Computed values

| Formula | Symmetry | System | Method | Remark | Result | measured |
|---|---|---|---|---|---|---|
| AuAg9InSb | Pm | - | vdW-DF-cx | - | density of states within about 0.4 eV of the Fermi energy 0.265 states/eV per atom | - |
| InAl<sub>5</sub>N<sub>6</sub> | P3m1 | 10 GPa | HSE06@PBE | - | computed E<sub>g</sub> 2.74 eV | - |
| Ni2Al | P-3m1 | +2% biaxial strain in the (11-20) plane | vdW-DF-C09 | - | density of states within about 0.2 eV of the Fermi energy 0.530 states/eV per atom | - |
| CoAuIn<sub>5</sub>Sn | P4mm | 1.5 GPa | SevenNet-0 (machine-learned potential) | - | volume per atom 22.2 Å³/atom | - |
| In<sub>2</sub>GaSe<sub>2</sub>S | - | isolated sheet, uniaxial strain of -1.5% parallel to the shortest primitive vector | GGA-PBEsol | - | lattice constant a 3.789 angstrom; b-axis lattice constant 20.10 angstrom; mean distance to the closest neighbouring atom 2.508 angstrom; z<sub>max</sub> − z<sub>min</sub> of the atomic positions 5.271 angstrom; shortest In–neighbor distance in the first coordination shell 2.536 angstrom; longest center-to-vertex distance in the In coordination polyhedron 2.763 angstrom | - |
| ε-FeSi | P213 | -1.6% uniaxial strain along [111] | r²SCAN | without LO-TO splitting | highest optical phonon frequency at Γ 505 cm-1 | unstrained FeSi (cubic B20, P213): highest zone-centre phonon 436 cm⁻¹ (Raman scattering) |
| CoRhAl | Pmmm | - | GGA-PBEsol | - | density 6.739 g/cm³; mean distance to the closest neighbouring atom 2.473 angstrom; lattice constant a 2.754 angstrom; b-axis lattice constant 4.107 angstrom; lattice parameter c 4.113 angstrom; mean distance d<sub>avg</sub> of the 10 nearest atoms from the Co site 2.703 angstrom | - |
| PtAgCuAl | Pmmm | uniaxial [010] strain of -0.8% | GGA-PBEsol | - | density of states within about 0.2 eV of the Fermi energy 0.388 states/eV per atom; mean Fermi velocity ⟨v<sub>F</sub>⟩ 6.860 10⁵ m/s; strain energy per atom 0.125 meV per atom; uniaxial stress (tension positive) -0.505 GPa | - |
| GaYN2 | P3m1 | - | GGA-PBE | doubtful | directionally averaged hole effective mass (harmonic mean) 1.701 m_0 | - |
| WTi2CN2 | Imm2, No. 44 | - | LDA | doubtful: it includes the strain energy of another functional's geometry | ΔH<sub>f</sub> -1.30 eV per atom | - |
| Ba<sub>2</sub>GdInTe<sub>5</sub> | Cmc2<sub>1</sub> | - | PBE+U | - | lattice constant a 4.599 angstrom; b-axis lattice constant 20.60 angstrom; lattice parameter c 14.27 angstrom | a = 4.501 Å (153 K, X-ray diffraction, on the paper's own axes) |
| SnSi7 | R3 | at 3 GPa | PET-OMat-S (machine-learned potential) | - | volume per atom 19.1 Å³/atom | - |
| HfSnO<sub>4</sub> | R-3m | 2.5 GPa | vdW-DF-cx | - | volume per atom 11.0 Å³/atom | - |
| ordered SnSe<sub>0.75</sub>S<sub>0.25</sub>Te | - | isolated sheet, biaxial strain ε<sub>∥</sub> = +2% | GGA-PBE | - | mean distance to the closest neighbouring atom 2.813 angstrom; z<sub>max</sub> − z<sub>min</sub> of the atomic positions 3.359 angstrom; shortest Sn–neighbor distance in the first coordination shell 2.691 angstrom; longest center-to-vertex distance in the Sn coordination polyhedron 2.960 angstrom | - |
| nickel chromate | Cmcm | uniaxial [100] strain of -0.5% | GGA-PBEsol | - | net magnetization 0.33 μB/atom | - |
| Sr2HfPbO6 | P4/mmm | - | HSE06@PBE | - | computed E<sub>g</sub> 1.67 eV | - |
| trigonal Se | P3121 | +3% biaxial strain in the (0001) plane, other dimensions held | r2SCAN+D3(BJ) | - | electron effective mass m* 0.27 m_0 | - |
| Sc<sub>2</sub>O<sub>2</sub>Te | I4/mmm | - | MACE-MPA-0 (machine-learned potential) | - | Voigt–Reuss–Hill shear modulus 38.25 GPa; isotropic Young's modulus in the Voigt–Reuss–Hill (VRH) scheme 99.50 GPa; elastic stiffness coefficient c<sub>11</sub> 193.7 GPa; elastic stiffness coefficient c<sub>12</sub> 79.90 GPa; elastic stiffness coefficient c<sub>13</sub> 37.38 GPa; elastic stiffness coefficient c<sub>33</sub> 104.3 GPa | - |
| ordered CoGa<sub>0.5</sub>Al<sub>0.5</sub> | P4/mmm | uniaxial [110] strain of +1% | GGA-PBE | - | min. optical phonon freq. at Γ (imag. as negative) 179.0 cm-1 | - |
| zinc-blende mercury selenide | - | - | MACE-MPA-0 (machine-learned potential) | - | bulk modulus B 40 GPa | bulk modulus 50 GPa (zincblende) |
| KLaSnRuO<sub>6</sub> | F-43m | - | vdW-DF-cx | doubtful: it includes the strain energy of another functional's geometry | ΔH<sub>f</sub> -1.97 eV per atom | - |
| ordered PtNiSi<sub>0.5</sub>Ge<sub>1.5</sub> | Pm | - | RPBE | doubtful: it includes the strain energy of another functional's geometry | ΔH<sub>f</sub> -0.39 eV per atom | - |
| Na<sub>4</sub>TeO<sub>5</sub> | P-1 | 4 GPa | GGA-PBE | - | electron effective mass m* 0.45 m_0 | - |
| Al4Te2SeS | P3m1 | - | PBE+D3(BJ) | - | directionally averaged hole effective mass (harmonic mean) 0.370 m_0; Voigt–Reuss–Hill shear modulus 17.47 GPa; isotropic Young's modulus in the Voigt–Reuss–Hill (VRH) scheme 43.70 GPa; elastic stiffness coefficient c<sub>11</sub> 83.57 GPa; elastic stiffness coefficient c<sub>12</sub> 22.60 GPa | - |
| PbBi<sub>2</sub>TiO<sub>6</sub> | Pmm2 | - | PBEsol+U | - | computed minimum direct energy gap 1.581 eV | - |
| WMoCuAl<sub>5</sub> | P4/mmm | sheared by +0.75% between the [110] and [001] axes | LDA | - | density of states within about 0.2 eV of the Fermi energy 0.119 states/eV per atom | - |
| Fe<sub>8</sub>Co<sub>5</sub>Pd<sub>3</sub> | Cmm2 | biaxially strained by -1.5% in the (001) plane | GGA-PBE | - | volume per atom 12.3 Å³/atom | - |
| GeBi<sub>2</sub>Sb<sub>2</sub>Te<sub>7</sub> | P3m1 | sheared by +0.75% between the [1-100] and [0001] axes | HSE06@PBE | doubtful: the step to a band edge, which was taken from another method's bands, may not hold here | computed E<sub>g</sub> 0.46 eV | - |
| Mn<sub>3</sub>Co<sub>4</sub> | R-3m | biaxially strained by -1% in the (0001) plane | LDA | - | volume per atom 9.6 Å³/atom | - |
| Na2Cl3 | R-3c | - | r²SCAN | - | density of states within about 0.2 eV of the Fermi energy 1.110 states/eV per atom | - |
| LiLaTa2O7 | I-4m2 | - | r²SCAN | - | density 6.941 g/cm³; mean distance to the closest neighbouring atom 2.017 angstrom; lattice constant a 3.872 angstrom; lattice parameter c 19.78 angstrom; mean distance d<sub>avg</sub> of the 5 nearest atoms from the Ta site 1.946 angstrom | - |
| ScHfFe<sub>4</sub> | F-43m | - | GGA-PBEsol | - | lattice constant a 6.857 angstrom; density 9.206 g/cm³; mean distance to the closest neighbouring atom 2.563 angstrom; shortest Sc–neighbor distance in the first coordination shell 2.843 angstrom; longest center-to-vertex distance in the Sc coordination polyhedron 2.969 angstrom | - |